{"formula": "orthorhombic Ba2In2Se5", "sg": "Pbca", "xc": "HSE06", "computed lowest direct bandgap [eV]": 2.36, "computed band gap including spin-orbit coupling [eV]": 2.27}
{"formula": "orthorhombic AgInTe3Zn", "sg": "C222_1", "xc": "HSE06", "computed lowest direct bandgap [eV]": 1.27}
{"formula": "monoclinic Hf3O8Sr2", "sg": "C2/m", "xc": "HSE06", "computed lowest direct bandgap [eV]": 5.31, "computed band gap including spin-orbit coupling [eV]": 5.29, "mass density [g/cm3]": 7.80, "decomposition energy (negative if stable) [meV atom⁻¹]": 61}
{"formula": "manganese aluminate spinel", "xc": "r2SCAN+U", "computed lowest direct bandgap [eV]": 3.69}
{"formula": "triclinic O12Y4Zr3", "sg": "P-1", "xc": "HSE06", "computed lowest direct bandgap [eV]": 5.96, "computed band gap including spin-orbit coupling [eV]": 5.83}
{"formula": "perovskite potassium vanadium trifluoride", "sg": "Pm-3m", "xc": "HSE06", "computed lowest direct bandgap [eV]": 3.88}
{"formula": "kyawthuite (bismuth antimonate)", "sg": "C2/c", "xc": "r2SCANh", "computed lowest direct bandgap [eV]": 4.36, "computed band gap including spin-orbit coupling [eV]": 4.09, "mass density [g/cm3]": 8.39, "decomposition energy (negative if stable) [meV atom⁻¹]": -78}
{"formula": "tetragonal Ga2GeSe", "sg": "I-42d", "xc": "HSE06", "computed lowest direct bandgap [eV]": 1.10, "computed band gap including spin-orbit coupling [eV]": 1.01, "mass density [g/cm3]": 5.03, "decomposition energy (negative if stable) [meV atom⁻¹]": -1}
{"formula": "rhombohedral Cu3S3TaTe", "sg": "R3m", "xc": "HSE06", "computed lowest direct bandgap [eV]": 3.00, "computed band gap including spin-orbit coupling [eV]": 2.29}
{"formula": "CsAsTeO6", "sg": "P312", "xc": "HSE06", "computed lowest direct bandgap [eV]": 5.20, "mass density [g/cm3]": 4.76, "decomposition energy (negative if stable) [meV atom⁻¹]": -48}
{"formula": "trigonal CaMg2Sb2", "sg": "P-3m1", "xc": "HSE06", "computed lowest direct bandgap [eV]": 2.05, "computed band gap including spin-orbit coupling [eV]": 1.15, "mass density [g/cm3]": 3.88, "decomposition energy (negative if stable) [meV atom⁻¹]": -95, "experiment": "density = 3.95 g/cm³ (Al2CaSi2 type, direct density measurement)"}
{"formula": "monoclinic Ag2HgSSnTe3", "sg": "Cm", "xc": "HSE06", "computed lowest direct bandgap [eV]": 0.53}
{"formula": "monoclinic O5Pb3Ti", "sg": "P2_1", "xc": "HSE06", "computed lowest direct bandgap [eV]": 3.79}
{"formula": "tetragonal strontium orthostannate (Sr2SnO4)", "sg": "P4_2/ncm", "xc": "HSE06", "computed lowest direct bandgap [eV]": 4.64, "computed band gap including spin-orbit coupling [eV]": 4.64, "mass density [g/cm3]": 5.73, "decomposition energy (negative if stable) [meV atom⁻¹]": -13, "experiment": "Sr2SnO4 (Cmce): optical gap = 4.6 eV (roughly, at an unstated temperature, by optical absorption)"}
{"formula": "tetragonal OSe4Zn5", "sg": "I-4m2", "xc": "HSE06", "computed lowest direct bandgap [eV]": 2.02}
{"formula": "trigonal BiLi3S3", "sg": "P-31m", "xc": "HSE06", "computed lowest direct bandgap [eV]": 2.75, "computed band gap including spin-orbit coupling [eV]": 1.83}